Task: estimate the HSE06 result for Li₆CoO₄ in P4₂/nmc.
Answer: net magnetic moment 0.27 μB per atom

Task: estimate the HSE06@PBE result for ordered Sn₀.₅Ge₀.₅ZrO₄ in Pmm2.
Answer: calculated band gap 2.28 eV

Q: What does PBEsol give for TaV4Si3 in I4/mcm?
A: The density of states within about 0.4 eV of the Fermi level is 0.760 states/eV per atom.

Q: What does PBE+D3(BJ) give for Al2PAs in R3m?
A: The transverse speed of sound in a polycrystal is 3.768 km/s and the elastic Debye temperature is 446.9 K.

Q: What does revPBE give for HfSe₂ in P4₂/nmc?
A: The calculated band gap is 0.24 eV.
Experimentally, HfSe2 (phase not stated) has a band gap of 1.13 eV (indirect, bulk).

Task: estimate the PBEsol result for ordered CdSe₀.₅Te₀.₅ in R3̄m.
Answer: volume 24.7 Å³ per atom

Task: estimate the PBEsol result for a sheet of InI.
Answer: formation energy -0.49 eV per atom

Task: estimate the r²SCAN result for Fe5Co2Pt2Ni in P4/mmm (+2% uniaxial strain along [110]).
Answer: density of states within about 0.2 eV of the Fermi level 0.611 states/eV per atom, spin polarisation near the Fermi level -56.91 % and largest spin moment on one atom 3.101 μB

Q: What does MACE-MPA-0 (machine-learned potential) give for NbTaCSi in Pmm2?
A: The volume is 14.5 Å³ per atom.

Task: estimate the PBEsol result for LaLuO₃ in P3m1.
Answer: lattice constant a 3.729 Å, lattice constant c 5.855 Å, density 8.522 g/cm³, mean distance to the nearest neighbour 2.255 Å and longest distance from Lu to its first shell of neighbours 2.183 Å

Q: What does rev-vdW-DF2 give for Ge₂As₂Te₅ in P3̄m1 (-1.2% (0001) biaxial strain)?
A: The calculated smallest direct gap is 0.405 eV.

Q: What does rev-vdW-DF2 give for PbSnSSe in Amm2 (-0.8% axial strain in the [100] direction)?
A: The longest distance from Se to its first shell of neighbours is 3.008 Å and the mean transverse strain is 0.272 %.

Task: estimate the PBEsol result for ordered BaHf₀.₅Zr₀.₅O₃ in P4/mmm.
Answer: volume 14.5 Å³ per atom

Task: estimate the PBE0@PBE result for BeY₃PS₄ in P4̄3m (-4.5% (001) biaxial strain).
Answer: calculated band gap 2.77 eV

Q: What does PBE+U give for ScMn₂F₈ in I4̄2m?
A: The net magnetic moment is 0.82 μB per atom.

Task: estimate the PBE+D3(BJ) result for Sb₂Te₃ in Pnma (+2.4% axial strain in the [001] direction).
Answer: longest distance from Te to its first shell of neighbours 3.319 Å and mean transverse strain -0.880 %

Task: estimate the r²SCAN result for TiNbO4 in P-4m2.
Answer: net magnetic moment 0.17 μB per atom

Task: estimate the HSE03 result for ordered AlP₀.₂₅As₀.₇₅ in Cm.
Answer: calculated band gap 1.96 eV

Q: What does PBE give for GaNbO₄ in Cmmm (+1% (001) biaxial strain) (remark: without LO-TO splitting)?
A: The highest zone-center phonon frequency is 752 cm⁻¹.

Q: What does PET-OMat-S (machine-learned potential) give for Ge₂BiSbTeSe₄ in Cm (-1.2% (100) biaxial strain)?
A: The energy relative to the unstrained cell is 1.922 meV/atom and the mean in-plane stress, positive in tension is -0.830 GPa.

Q: What does PBE give for stannite-type Cu₂ZnSnS₄ (-0.8% (001) biaxial strain)?
A: The energy relative to the unstrained cell is 0.752 meV/atom and the mean in-plane stress, positive in tension is -0.660 GPa.

Task: estimate the PBE result for ordered SnS₀.₄Se₀.₂Te₀.₄ in I4mm (under 6 GPa pressure).
Answer: volume 26.1 Å³ per atom

Q: What does SevenNet-l3i5 (machine-learned potential) give for LiCaAuAl in F4̄3m?
A: The volume is 19.0 Å³ per atom.

Task: estimate the PBEsol result for an isolated sheet of GeSb₂Te₄ (remark: doubtful).
Answer: electron affinity 4.18 eV

Q: What does PBE give for ordered Hf₀.₅Ti₀.₅O₂ in P2/c (+0.5% axial strain in the [001] direction) (remark: doubtful)?
A: The hole mass (harmonic mean over directions) is 1.736 m_e.

Task: estimate the PBE result for ordered Sn₀.₅Ge₀.₅Te in P4/mmm (-1% (100) biaxial strain).
Answer: volume 30.3 Å³ per atom

Q: What does PET-OMat-S (machine-learned potential) give for VTa₂MoSi₈ in P4/mmm?
A: The shear modulus (Hill average) is 126.6 GPa, the Young's modulus (Hill average) is 307.7 GPa, the elastic constant C11 is 263.3 GPa, the elastic constant C12 is 161.2 GPa, the elastic constant C13 is 98.40 GPa and the elastic constant C33 is 382.4 GPa.

Task: estimate the PBE result for TiTaSiGe in Cm (under +1.8% shear between [001] and [010]).
Answer: mean distance to the nearest neighbour 2.590 Å, shortest distance from Si to its first shell of neighbours 2.553 Å and longest distance from Si to its first shell of neighbours 2.834 Å

Q: What does HSE06@PBE give for ordered In₀.₅GaAl₀.₅O₃ in R3 ((0001) plane strained biaxially by +1%, remaining dimensions unchanged)?
A: The calculated band gap is 3.80 eV.

Task: estimate the PBE result for La₂O₃ in P6/mmm (relaxed from P6̄2m) (remark: without LO-TO splitting).
Answer: highest zone-center phonon frequency 554 cm⁻¹
In the lab, La2O3 (P-3m1) shows a highest zone-centre phonon of 408 cm⁻¹ (single crystal, Raman spectroscopy).

Task: estimate the PBEsol result for CoRuNi in P3m1.
Answer: density of states within about 0.4 eV of the Fermi level 1.383 states/eV per atom and largest spin moment on one atom 1.466 μB

Q: What does PBEsol give for YGaN₂ in I4₁/amd?
A: The formation energy is -0.94 eV per atom.